formula, symmetry, system, experimental value, functional, remark, result
hexagonal RuSn, "P63/mmc, no. 194", -, -, PBEsol, -, electronic density of states near the Fermi level (within about 0.2 eV) 0.771 states/eV per atom; average band velocity magnitude at EF 4.814 10⁵ m/s
CaAg5Mg, I-4m2, -, -, r2SCAN, -, calculated bandgap energy 0.00 eV
monoclinic GeSSe2Sn2, "Cm, no. 8", -, -, PET-MAD-S 1.6 (machine-learned potential), doubtful: it relaxed to a cell whose proportions differ from the given one's by over 8%, Hill-averaged shear modulus GH 16.36 GPa; modulus of elasticity (Hill average) 41.15 GPa; highest zone-center phonon frequency of the computed cell 240.2 cm-1; Poisson's ratio (Hill) 0.258; polycrystalline longitudinal sound velocity 3.077 km/s; vt (polycrystal) 1.758 km/s
Nb2Ti2C3, R3m, on the lattice of Nb2V2C3, -, rev-vdW-DF2, -, electronic density of states near the Fermi level (within about 0.2 eV) 0.458 states/eV per atom
tetragonal RhRuSi2Sr2, "P-4m2, no. 115", -, -, mBEEF, -, electronic density of states near the Fermi level (within about 0.2 eV) 0.544 states/eV per atom
orthorhombic PtV5, "Cmmm, no. 65", -, -, SevenNet-0 (machine-learned potential), without LO-TO splitting, ω_max(Γ) 244 cm-1
monoclinic Ge2Pt2STe, "P21, no. 4", external pressure of 20 GPa, -, PET-OMAD-S (machine-learned potential), -, lowest zone-centre optic mode frequency (negative when imaginary) 85.47 cm-1
L21 MgNi2Sn, -, -, -, HSE06, -, electronic density of states near the Fermi level (within about 0.2 eV) 0.340 states/eV per atom; average band velocity magnitude at EF 9.491 10⁵ m/s
LaZn2Al2, I4/mmm, -, -, HSE06, -, electronic density of states near the Fermi level (within about 0.2 eV) 0.247 states/eV per atom
monoclinic Br8MgPb2Zn, "C2/m, no. 12", -, -, SevenNet-l3i5+D3(BJ) (machine-learned potential), -, E_form -1.22 eV/atom
trigonal Ga8Se7Te, "P3m1, no. 156", +1.5% [11-20] uniaxial strain, -, r2SCAN+D3(BJ), without LO-TO splitting, ω_max(Γ) 305 cm-1
monoclinic AgCuGeS2Te, "Cm, no. 8", "biaxial ε∥ = +1.5%, (010) plane", -, r2SCAN, -, strain energy 3.537 meV per atom; mean in-plane stress σ∥ (positive = tensile) 1.626 GPa
monoclinic Hf3S4Te2, "C2/m, no. 12", -, -, r2SCAN+D3(BJ), -, average volume per atom 26.4 Å3/atom
Ni5Ag, Cmmm, -, -, PBEsol, -, magnetization M 0.46 Bohr magnetons per atom
ScV3O4Br4, Fmm2, -, -, HSE06+D3(BJ), -, calculated bandgap energy 2.44 eV
rhombohedral FeLiO6Sn2, "R3, no. 146", -, -, rigid-ion Morse (force field), not the ground state, single-crystal elastic constant C44 65.96 GPa; Poisson's ratio (Hill) 0.285; polycrystalline longitudinal sound velocity 6.581 km/s; vt (polycrystal) 3.608 km/s; θD from elastic constants 538.6 K
tetragonal IO4Sc2Tm, "P4/mmm, no. 123", -, -, HSEsol, "doubtful: the run may have ended in a false, metastable or unconverged electronic or spin state", calculated bandgap energy 0.00 eV
hexagonal CuNiP2Sr2, "P-6m2, no. 187", -, -, LDA, -, E_form -0.89 eV/atom
monoclinic Al2BrClSe2, "Cm, no. 8", -, -, PET-OMAD-S+D3(BJ) (machine-learned potential), doubtful: it relaxed to a cell whose proportions differ from the given one's by over 8%, average volume per atom 24.3 Å3/atom
orthorhombic BCr, "Cmcm, no. 63", [100]–[010] shear strain: +1.2%, -, HSE06, -, electronic density of states near the Fermi level (within about 0.2 eV) 0.411 states/eV per atom; average band velocity magnitude at EF 4.970 10⁵ m/s; strain energy 0.901 meV per atom; shear stress 3.001 GPa
monoclinic AlGaNP, "Cc, no. 9", -, -, PBEsol, doubtful, effective mass of electrons 0.33 m₀
tetragonal InN4Sc2Y, "P-42m, no. 111", -, -, PBEsol, -, static dielectric constant κ 12.5
tetragonal Cd5S2Se3, "I-4m2, no. 119", -, -, PBEsol, -, average volume per atom 26.7 Å3/atom
monoclinic K2SbTe4Y, "P2/m, no. 10", -, -, rSCAN, -, calculated lowest direct band-gap energy E_dir 1.515 eV
SrPt3Si2, P6/mmm, -, -, HSE06, -, calculated bandgap energy 0.00 eV
monoclinic Ca4NiPdRh2Zn2, "Cm, no. 8", -, -, AM05, -, electronic density of states near the Fermi level (within about 0.4 eV) 0.482 states/eV per atom
tetragonal Be2CdHgTe4, "I-4, no. 82", -, -, HSE06, -, calculated lowest direct band-gap energy E_dir 2.012 eV
tetragonal HfRu2Si2, "I4/mmm, no. 139", -, -, PBEsol, -, bulk elastic modulus 210 GPa
BaAs2Te4, R-3m, -, -, rVV10, -, average volume per atom 33.2 Å3/atom
trigonal HfMoSe3Te, "P3m1, no. 156", -, -, rev-vdW-DF2, -, lowest zone-centre optic mode frequency (negative when imaginary) 24.18 cm-1
SiS2, P6322, -, SiS2 (I-42d): volume = 21.34 Å³/atom (diffraction), N12, -, average volume per atom 27.3 Å3/atom
tetragonal MoPt4, "I4/m, no. 87", "biaxial ε∥ = -0.5%, (001) plane", -, mBEEF, -, average volume per atom 14.5 Å3/atom